Simulation summary

Ba2TcO4 (I4/mmm) by DFT-PBEsol -> atomic volume 14.8 Å^3/atom
HfIn$_{2}$CdO$_{6}$ (P$\bar{6}$m2) by SevenNet-0 (machine-learned potential) -> E$_{form}$ -1.86 eV atom⁻¹
TiSiP (P4/nmm), uniaxial strain ε = +0.5% along [110] by DFT-PBEsol -> theoretical bandgap 0.00 eV
SrCuMnGe2 (I-4m2), +3% uniaxial strain along [001], other dimensions held by DFT (LDA) -> energy relative to the unstrained structure 5.320 meV atom⁻¹, axial stress under uniaxial loading (tensile positive) 2.986 GPa
Ni$_{4}$RhFe (Amm2), (001) biaxial strain, ε$_{∥}$ = +2%, ε$_{⊥}$ = 0 by DFT-PBEsol -> N(E) within ~0.2 eV of E$_{F}$ 1.019 states/eV per atom, electron spin polarization in an energy window around E$_{F}$ -57.96 %, maximum local spin moment 2.861 μB, energy relative to the unstrained structure 13.30 meV atom⁻¹, mean in-plane stress σ$_{∥}$ (positive = tensile) 9.439 GPa
MnNiV2O7 (C2), -4.5% uniaxial strain along [001] by DFT-r2SCAN (remark: not the ground state) -> maximum local spin moment 4.193 μB, energy relative to the unstrained structure 8.811 meV atom⁻¹, axial stress under uniaxial loading (tensile positive) -4.888 GPa
TiSn$_{2}$O$_{4}$ (P4$_{2}$/mbc), +4.5% (001) biaxial strain by DFT-r2SCAN -> reciprocal of the direction-averaged inverse hole effective mass 1.020 m_0, energy relative to the unstrained structure 25.41 meV atom⁻¹, mean in-plane stress σ$_{∥}$ (positive = tensile) 5.591 GPa
MnMoCaP$_{2}$ (I$\bar{4}$m2) by PBEsol+DMFT -> long-time d-shell moment in the paramagnet (maximum over sites) 2.255 μB, maximum short-time (τ = 0) d-shell moment 2.743 μB
Al$_{2}$Pt$_{2}$LaLi (P$\bar{3}$m1) by DFT-HSE06 -> theoretical bandgap 0.00 eV
ZrCaSiGeO$_{7}$ (P1), (001) biaxial strain, ε$_{∥}$ = -2.4%, ε$_{⊥}$ = 0 by SG4 -> energy relative to the unstrained structure 14.72 meV atom⁻¹, mean in-plane stress σ$_{∥}$ (positive = tensile) -7.273 GPa
Al$_{10}$TiTa (R$\bar{3}$), -1% (11$\bar{2}$0) biaxial strain by DFT (LDA) -> N(E) within ~0.4 eV of E$_{F}$ 0.450 states/eV per atom
MoF$_{3}$ (Pm$\bar{3}$m) by DFT-PBEsol -> atomic volume 16.9 Å^3/atom; vs measured: volume 14.81 Å³/atom (diffraction)
Sn2VMo2Se10 (P-3m1) by r2SCAN+rVV10 (remark: doubtful: it includes the strain energy of another functional's geometry) -> E$_{form}$ -0.44 eV atom⁻¹
SnHgRb$_{2}$Se$_{4}$ (I$\bar{4}$2m) by SevenNet-l3i5 (machine-learned potential) (remark: without LO-TO splitting) -> ω$_{max}$(Γ) 211 cm^-1
TiMg$_{6}$S$_{8}$ (Fm$\bar{3}$m) by DFT-r2SCAN -> reciprocal of the direction-averaged inverse hole effective mass 0.662 m_0, 50th-percentile optical transition energy 6.579 eV
Hf$_{2}$Br$_{5}$Cl (Amm2) by vdW-DF3-opt2 -> E$_{form}$ -1.65 eV atom⁻¹